First-principles data

Q: What does rigid-ion Morse (force field) give for GeO6SnZr (space group #8)?
A: The VRH shear modulus G is 66.40 GPa, the polycrystalline Young's modulus (Hill) is 177.1 GPa, the highest Γ-point phonon frequency of the simulation cell is 917.7 cm-1, the Poisson's ratio from the Hill-averaged bulk and shear moduli is 0.333, the isotropic aggregate V_P is 6.773 km s⁻¹ and the transverse sound velocity v_t of the polycrystalline aggregate is 3.386 km s⁻¹.

Task: estimate the r2SCAN meta-GGA result for CHf2S (space group #160) (remark: doubtful).
Answer: phonon-limited basal-plane resistivity at room temperature 29.81 micro-ohm cm, phonon resistivity ρ_ph parallel to c at room temperature 62.45 micro-ohm cm, electron-phonon coupling constant λ 0.104 and electron mean free path (EMFP) at room temperature 26.21 nm

Q: What does HSE06 hybrid DFT give for RbOsF6 (space group R-3) (on the lattice of KOsF6)?
A: The magnetization M is 0.38 μ_B/atom.

Task: estimate the rev-vdW-DF2 result for Mg2CdZnO4 (space group I-42m) (+2.4% biaxial strain in the (001) plane, other dimensions held).
Answer: strain-induced change in total energy 10.72 meV atom⁻¹ and mean biaxial stress (tension positive) 5.454 GPa

Task: estimate the GGA-PBEsol result for CuPd3 (space group #194).
Answer: volume per atom 13.8 Å³ per atom

Q: What does HSE06 hybrid DFT give for Be2HgS4Zn (space group #8) (fixed Be2HgZnSe4 cell) (remark: without LO-TO splitting)?
A: The maximum zone-center phonon frequency (no LO-TO splitting) is 498 cm-1.

Task: estimate the HSE06 hybrid DFT result for Sc2PN (space group P4/mmm) (remark: without LO-TO splitting).
Answer: maximum zone-center phonon frequency (no LO-TO splitting) 450 cm-1

Task: estimate the LAK result for AlAuZr (space group #216).
Answer: direction-averaged hole mass m_h (harmonic mean) 0.340 m_e

Q: What does PBEsol+DMFT give for ThCr2Si2-type As2BaRu2?
A: The calculated band gap is 0.00 eV.
Measurements on it find a band gap of 0 eV (a metal, no gap).

Task: estimate the r2SCAN+D3(BJ) result for AlYO3 (space group P21/m).
Answer: heat of formation -3.08 eV atom⁻¹
In experiments on AlYO3 (perovskite, Pnma), the formation enthalpy is -1813.4 kJ/mol (298 K).

Q: What does OFR2 give for CaF2-type FeSi2?
A: The volume per atom is 12.7 Å³ per atom.
In experiments on FeSi2 (P4/mmm), the volume is 12.88 Å³/atom (diffraction).

Q: What does PET-OMat-S (machine-learned potential) give for ordered Hg0.25Cd0.75O (space group #47) (fixed MnCd3O4 cell)?
A: The highest Γ-point phonon frequency of the simulation cell is 430.8 cm-1.

Q: What does PET-OMat-S (machine-learned potential) give for ordered MnS0.75Te0.25 (space group #8) (remark: not the ground state; without LO-TO splitting)?
A: The maximum zone-center phonon frequency (no LO-TO splitting) is 277 cm-1.

Q: What does HSE06 hybrid DFT give for Sr2PbSnO6 (space group P21/c) (at 8 GPa)?
A: The volume per atom is 13.2 Å³ per atom.

Task: estimate the GGA-PBEsol result for AlGa4PSb4 (space group #160).
Answer: D(E) averaged from about 0.2 eV below to about 0.2 eV above E_F 0.039 states/eV per atom

Q: What does TM give for Al3Ru2 (space group #139)?
A: The D(E) averaged from about 0.2 eV below to about 0.2 eV above E_F is 0.267 states/eV per atom.

Task: estimate the GGA-PBEsol result for GeO4Zr (space group #65) (+3% equibiaxial strain in (001)) (remark: without LO-TO splitting).
Answer: maximum zone-center phonon frequency (no LO-TO splitting) 728 cm-1
In the lab, unstrained GeO4Zr (I41/a) shows a highest zone-centre phonon of 802 cm⁻¹ (powder, Raman spectroscopy).

Q: What does HSE06 hybrid DFT give for chalcopyrite ZnGeAs2 (space group I-42d) (-3% uniaxial strain along [100])?
A: The lattice parameter c is 11.33 Å, the density is 5.304 g/cm3, the average nearest-neighbour interatomic distance is 2.441 Å, the minimum distance from Zn to its nearest neighbors is 2.456 Å, the maximum distance from Zn to its first-shell neighbors is 2.458 Å and the mean ε_trans is 0.971 %.
Experiment gives unstrained ZnGeAs2 (I-42d) a density of 5.26 g/cm³ (298 K, pycnometry). Experiment gives unstrained ZnGeAs2 (chalcopyrite, I-42d) a = 5.672, c = 11.153 Å (298 K).

Q: What does r2SCAN meta-GGA give for AuBCuGaO4 (space group #82)?
A: The volume per atom is 10.6 Å³ per atom.

Task: estimate the GGA-PBEsol result for HgSnYb (space group #186) (-2% equibiaxial strain in (0001)).
Answer: strain-induced change in total energy 8.745 meV atom⁻¹ and mean biaxial stress (tension positive) -2.915 GPa

Task: estimate the DD-r2SCANH result for WAlO4 (space group C2/m) (+2% biaxial strain in the (001) plane).
Answer: calculated minimum direct band gap 2.869 eV

Task: estimate the GLLB-SC result for Ga2InN3 (space group #156) (+2.4% (0001) biaxial strain, out-of-plane dimension fixed).
Answer: calculated minimum direct band gap 1.040 eV

Task: estimate the GGA-PBEsol result for BO4Ta (space group #216).
Answer: CBM effective mass 0.66 m_e

Q: What does r2SCAN meta-GGA give for Hg3Mg3S5Te (space group #156)?
A: The heat of formation is -0.90 eV atom⁻¹.